DFT results

LiAg3Cl4 in C2/m was studied in PBEsol, where its theoretical bandgap energy equals 1.25 eV. In2HfSiO7 in Cm was studied in LDA (remark: doubtful: it includes the strain energy of another functional's geometry), where its ΔEf equals -2.71 eV atom⁻¹. Within LDA, Al₃Ta₃N₈ in P6̄ (at 5 GPa) is found to have a volume per atom of 13.3 Å3/atom. Within PBE+D3(BJ), 2H-SnS2 in P-3m1 (+1% biaxial strain in the (0001) plane) (remark: without LO-TO splitting) is found to have a maximum zone-center phonon frequency (no LO-TO splitting) of 327 cm-1. When unstrained SnS2 (P-3m1) is measured, the highest zone-centre phonon is 339 cm⁻¹ (single crystal, room-temperature far-infrared reflectivity). Within PBE, B2 ScRu in Pm-3m (+3% biaxial strain in the (111) plane) is found to have a volume per atom of 17.0 Å3/atom. Measurements on unstrained ScRu (Pm-3m) find a volume of 16.43 Å³/atom (diffraction). Within PBE+D3(BJ), MoSeTe in R3m is found to have a me* of 0.49 m0. ZnV2O6 in C2 (at 5 GPa) was studied in PET-MAD-S 1.6+D3(BJ) (machine-learned potential), where its volume per atom equals 10.3 Å3/atom. In the lab, ZnV2O6 (C2) at ambient pressure shows a volume of 11.07 Å³/atom (diffraction). An ultrathin sheet of Ti₂S₃Se was studied in r²SCAN, where its electron affinity (EA) equals 5.66 eV. NiAs-type NiBi in P63/mmc (-1% uniaxial strain along [0001]) was studied in PET-OMAD-S (machine-learned potential) (remark: without LO-TO splitting), where its maximum zone-center phonon frequency (no LO-TO splitting) equals 220 cm-1. An ultrathin sheet of WSeTe (+2.4% biaxial strain in its plane) was studied in r²SCAN, where its electron affinity (EA) equals 3.99 eV. Within PBEsol, Fe2GaSb in Pmn21 is found to have a volume per atom of 14.7 Å3/atom. GeSi₃O₈ in C2 (-0.8% uniaxial strain along [010]) was studied in rigid-ion Morse (force field), where its E(ε) − E(0) equals 0.118 meV atom⁻¹ and its uniaxial stress (tension positive) equals -0.316 GPa. Within PBEsol, CaMg₂Sb₂ in P3̄m1 (+1.5% biaxial strain in the (0001) plane) is found to have a minimum optical phonon frequency ω_min at the Γ point (imaginary modes negative) of 75.76 cm-1. Within PET-OMat-S (machine-learned potential), BaSrTi2O6 in Fm-3m is found to have a volume per atom of 12.7 Å3/atom. Within HSE06@PBE, Pb₂ZrSnO₆ in P4mm is found to have a theoretical minimum direct band gap of 3.919 eV. cubic Na3SbSe4 in I-43m (-2.4% biaxial strain in the (001) plane) was studied in MS2, where its theoretical bandgap energy equals 1.30 eV. cubic perovskite BaTiO₃ was studied in AM05+SOC (remark: doubtful: it includes the strain energy of another functional's geometry), where its total energy with respect to the R3m structure equals 8.10 meV atom⁻¹. Within PBE+D3(BJ), Cu₂ZnGeTe₄ in I4̄2m (-1% biaxial strain in the (100) plane) is found to have a volume per atom of 27.1 Å3/atom. ZnO in F4̄3m was studied in HSE06, where its theoretical bandgap energy equals 2.45 eV. Experiment gives it a band gap of 3.27 eV (zinc blende). Within rev-vdW-DF2, SnW₂MoS₈ in P3m1 (-3% uniaxial strain along [11-20]) is found to have a N(E) within ~0.4 eV of EF of 0.087 states/eV per atom. Within PBEsol, Na₂F₃ in R3̄c is found to have a ΔEf of -2.00 eV atom⁻¹. Within PET-MAD-S 1.6 (machine-learned potential), In₂Ga₂AlAs₅ in R3m (+2% biaxial strain in the (0001) plane) is found to have a volume per atom of 25.8 Å3/atom. Within PET-OMat-S (machine-learned potential), TaV₃N₄ in R3̄m is found to have a ΔEf of -1.00 eV atom⁻¹. Cu₂FeSiTe₄ in Fmm2 (-1.6% biaxial strain in the (001) plane) was studied in PBEsol, where its lattice constant a equals 8.176 Å, its unit-cell edge length b equals 8.201 Å, its c equals 11.94 Å, its crystal density equals 5.987 g cm⁻³, its mean nearest-neighbour distance equals 2.526 Å and its min. Cu–1NN distance equals 2.519 Å. TlAsF₆ in R3̄ was studied in r2SCAN+rVV10+SOC, where its ΔEf equals -2.34 eV atom⁻¹. AlB2-type ZrB₂ was studied in r²SCAN, where its N(E) within ~0.2 eV of EF equals 0.100 states/eV per atom, its polycrystalline shear modulus in the Voigt-Reuss-Hill approximation equals 238.5 GPa, its VRH-averaged elastic modulus E equals 539.3 GPa, its elastic stiffness constant C11 equals 578.6 GPa, its elastic stiffness constant C12 equals 55.03 GPa and its elastic stiffness constant C13 equals 121.8 GPa. As measured, it has a shear modulus of 220 GPa (ceramic), a Young's modulus of 503 GPa (297 K), a C11 of 568 GPa (hexagonal), a C12 of 56.9 GPa (single crystal, 300 K) and a C13 of 121 GPa (hexagonal). Within rVV10, WMoO₆ in Pmc2₁ (+1% uniaxial strain along [010]) is found to have a volume per atom of 12.9 Å3/atom. Mn₅Si₃ in P6₃/mcm (-1.5% biaxial strain in the (0001) plane) was studied in PET-OMat-S (machine-learned potential), where its volume per atom equals 11.4 Å3/atom. In the lab, unstrained Mn5Si3 (P63/mcm) shows a volume of 12.38 Å³/atom (diffraction). AlSb in F-43m (-3.6% biaxial strain in the (001) plane, other dimensions held) was studied in GW (G₀W₀@PBE), where its theoretical minimum direct band gap equals 2.577 eV. As measured, unstrained AlSb (F-43m) has a smallest direct gap of 2.27 eV (300 K). Within WC, Mn₅Ge₃ in P6₃/mcm (on the lattice of Mn5Si3) is found to have a N(E) within ~0.4 eV of EF of 0.788 states/eV per atom, a degree of spin polarisation around EF of -8.58 % and a maximum spin magnetic moment on a single atom of 2.845 μB. As measured, unstrained Mn5Ge3 (hexagonal D8_8 (Mn5Si3 type), P63/mcm) has an ordered moment of 2.82 μB (single crystal, for Mn, 2 K, isothermal dc magnetization). ScIn2AlO6 in P-6m2 was studied in LDA, where its elastic stiffness constant C33 equals 296.9 GPa, its elastic stiffness constant C44 equals 85.42 GPa, its polycrystalline Poisson's ratio ν (Hill average) equals 0.325, its polycrystalline longitudinal sound velocity equals 7.164 km s⁻¹, its transverse acoustic velocity vT in polycrystalline form equals 3.649 km s⁻¹ and its θD^el equals 537.6 K. Within PBEsol, HfZrO₄ in Cmmm (+3% biaxial strain in the (001) plane) is found to have an ε(0) of 37.8. Experiment gives Hf0.5Zr0.5O2 (alloy, mixed orthorhombic/tetragonal) a static permittivity of 61 (298 K, 10 nm ALD film, oxygen-deficient (0.1 s ozone dose), 1 kHz, zero bias, small-signal capacitance).